compound  space group  case  experiment  functional  remark  result
B₂Al₂P₃Sb  Cm  -  -  PBEsol+D3  -  calculated smallest valence-to-conduction band gap at the same k-point 0.607 eV
MnS  P6₃/mmc  -  MnS (NaCl structure, Fm-3m): Debye temperature 420 K (from elastic constants, from measured elastic constants)  CHGNet 0.3.0 (machine-learned potential)  not the ground state; doubtful: it relaxed to a cell whose proportions differ from the given one's by over 8%  elastic constant C44 31.96 GPa; Poisson's ratio (Hill) 0.396; longitudinal sound speed in the polycrystalline material 5.946 km s⁻¹; S-wave velocity of the polycrystalline material 2.467 km s⁻¹; ΘD (elastic) 353.5 K
AlB₃N₃P  P6̄m2  -  -  rev-vdW-DF2  -  strong-absorption onset (α = 10 μm⁻¹) 2.079 eV; 589 nm reflectivity 27.95 %; 589 nm refractive index 3.159; absorption index k at 589 nm 0.490; 193 nm refractive index 1.973; absorption index k at 193 nm 1.498
Sn₄HfSe₁₀  P3̄m1  under biaxial strain of +0.5% in the (0001) plane  -  rev-vdW-DF2  -  average volume per atom 26.2 Å3/atom
Ti2ZrMoSe8  C2/m  -1.5% biaxial strain in the (100) plane  -  HISS  -  calculated energy gap 0.00 eV
Mn3Ge  Pm-3m  +1.5% uniaxial strain along [001]  unstrained Mn3Ge (hexagonal, P63/mmc): ordered moment 2 μB (for Mn, neutron diffraction)  LDA  -  density of states within about 0.2 eV of the Fermi energy 1.185 states/eV per atom; average Fermi velocity 1.851 10⁵ m/s; degree of spin polarisation around EF 65.84 %; maximum atom-resolved spin moment 1.558 μ_B
γ-TeO₂  P2₁2₁2₁  [001] axis strained uniaxially by +1%  unstrained TeO2 (alpha-TeO2 (paratellurite), P41212): smallest direct gap 3.79 eV (powder, diffuse reflectance spectroscopy)  DSH+SOC  -  calculated smallest valence-to-conduction band gap at the same k-point 5.451 eV; median photon energy of the optical transitions 8.902 eV
TiO  F4̄3m  -  -  MACE-MPA-0 (machine-learned potential)  doubtful: the cell is unstable against strain in DFT  bulk elastic modulus 206 GPa
PtPdV  Fmm2  -  -  r2SCAN+SOC  doubtful: it includes the strain energy of another functional's geometry  heat of formation -0.45 eV per atom
W₂O₅  C2/c  under biaxial strain of -2% in the (001) plane  -  PBEsol  -  average volume per atom 11.5 Å3/atom
Ga₃PAs₂  C2/m  C2/m ordering, 56% unlike pairs  -  r²SCAN  -  density of states within about 0.4 eV of the Fermi energy 0.439 states/eV per atom
Cu₅La  F4̄3m  -  -  r²SCAN  -  average volume per atom 15.2 Å3/atom